First-principles data

crystal; space group; case; method; remark; result; expt.
VPd3; P63/mmc; -; r2SCAN meta-GGA; -; net magnetic moment μ 0.3 μB/atom; -
PrCoC₂; Cc, No. 9; -; LDA+U; -; net magnetic moment μ 0.5 μB/atom; -
Pb₅HgSe₆; C2/m, No. 12; under biaxial strain of -0.75% in the (001) plane; r2SCAN meta-GGA; -; volume 28 A^3/atom; -
ordered AlP₀.₂Sb₀.₈; I4̄, No. 82; under 3 GPa pressure; HSE06 hybrid DFT; -; computed minimum vertical band gap 2.085 eV; -
Ag2GeS3; Imm2; -; rVV10; -; D(E) averaged from about 0.4 eV below to about 0.4 eV above E_F 0.133 states/eV per atom; -
YFe₃Ni₂; P6/mmm, No. 191; -; PBEsol+SOC; -; "D(E) averaged from about 0.2 eV below to about 0.2 eV above E_F 1.094 states/eV per atom; maximum site-projected spin moment 2.202 μ_B; largest magnitude of the atomic orbital moment μ_L 0.060 μ_B"; -
WTiMoS₆; P3m1, No. 156; -; r2SCAN+D3(BJ); -; D(E) averaged from about 0.2 eV below to about 0.2 eV above E_F 0.183 states/eV per atom; -
InS; Pnnm; -; TASK; -; median energy of optical transitions 5.574 eV; -
Cd5SnS5Se; P3m1; on the lattice of Pb5SnS5Se; HSE06 hybrid DFT; -; computed minimum vertical band gap 1.213 eV; -
PdO2F2; P-1; +2.4% biaxial strain in the (100) plane; r2SCAN+D3(BJ); -; volume 13 A^3/atom; -
NaScAg₂Cl₆; R3, No. 146; under 6 GPa pressure; HSE06 hybrid DFT; -; computed minimum vertical band gap 4.630 eV; -
Ba₄AgAu₂Bi; R3m, No. 160; R3m site ordering, fraction of unlike pairs = 75%; HSE06 hybrid DFT; -; computed band gap 0.0 eV; -
BiAlO₃; R3m, No. 160; -; vdW-DF3-opt2; -; harmonic mean of the directional hole effective masses 1.418 m_e; -
C6H4BClF3NO2; C2/c; -; MS-B86bl; doubtful: it includes the strain energy of another functional's geometry; ΔE_f -0.7 eV/atom; -
Ru6BSi2; P-62m; -; r2SCAN meta-GGA; -; "D_calc 10.09 g/cm³; average distance from each atom to its closest neighbor 2.338 Å; lattice parameter a 6.776 Å; unit-cell edge length c 2.787 Å; mean first-shell distance at the Ru site 2.611 Å"; -
Sr₂LaTaO₆; C2/m, No. 12; (001) plane strained biaxially by -3%, remaining dimensions unchanged; r2SCAN meta-GGA; -; "harmonic mean of the directional hole effective masses 2.990 m_e; elastic strain energy 26.52 meV/atom; direction-averaged in-plane stress σ_ip (positive for tension) -9.529 GPa"; -
Sr2AlNbO6; Fm-3m; -; PET-OMAD-S (machine-learned potential); -; volume 12 A^3/atom; -
ordered YIn₀.₇₅Ga₀.₂₅O₃; P1̄, No. 2; -; MACE-MPA-0 (machine-learned potential); -; compression modulus 154 GPa; -
NiAgAl₅; R3m, No. 160; -; DFT (PBEsol); -; D(E) averaged from about 0.2 eV below to about 0.2 eV above E_F 0.409 states/eV per atom; -
RbPbP; P6₃mc, No. 186; using the RbPbAs cell parameters; r2SCAN meta-GGA; -; harmonic mean of the directional hole effective masses 0.534 m_e; -
LiSeAsS; Cm, No. 8; under biaxial strain of +1% in the (100) plane; DFT-LDA; -; "harmonic mean of the directional hole effective masses 0.197 m_e; median energy of optical transitions 1.080 eV; elastic strain energy 0.986 meV/atom; direction-averaged in-plane stress σ_ip (positive for tension) 1.058 GPa"; -
Cs6TeSO8F2; F-43m; -; DFT-LDA; -; computed band gap 2.2 eV; -
CoNi₇Si₂; I4/mmm, No. 139; -; MS0; not the ground state; maximum site-projected spin moment 1.914 μ_B; -
TiS₂; Pa3̄, No. 205; -; vdW-DF2; -; volume 19 A^3/atom; TiS2 (C2/m): volume 39.12 Å³/atom (diffraction)
TaNb₂N₃; Immm, No. 71; under 3 GPa pressure; DFT (PBEsol); -; volume 10 A^3/atom; -
BaSr₂Ti₃O₉; P3̄m1, No. 164; -; mBJ; -; harmonic mean of the directional hole effective masses 1.365 m_e; -
HfSn2PtS8; P3m1; +3.6% biaxial strain in the (0001) plane, other dimensions held; B1WC; -; computed band gap 1.5 eV; -
layered LiNbO₂; -; under uniaxial strain of +3% in the [11̄00] direction; DFT (PBEsol); -; electron effective mass 1.12 m_e; -
SrPdIn; P-62m; -; PET-OMat-S (machine-learned potential); -; ΔE_f -0.6 eV/atom; -
ZrAg₃; Pm3̄m, No. 221; -; r2SCAN+rVV10; -; "D(E) averaged from about 0.2 eV below to about 0.2 eV above E_F 1.327 states/eV per atom; average Fermi velocity 2.790 10⁵ m/s"; -
AgZnBi; C2/m, No. 12; -; PET-OMat-S (machine-learned potential); -; ΔE_f 0.1 eV/atom; -
ordered NiSe₁.₅S₀.₅; C2/m, No. 12; under biaxial strain of +0.75% in the (010) plane; r2SCAN+D3(BJ); -; computed band gap 0.0 eV; -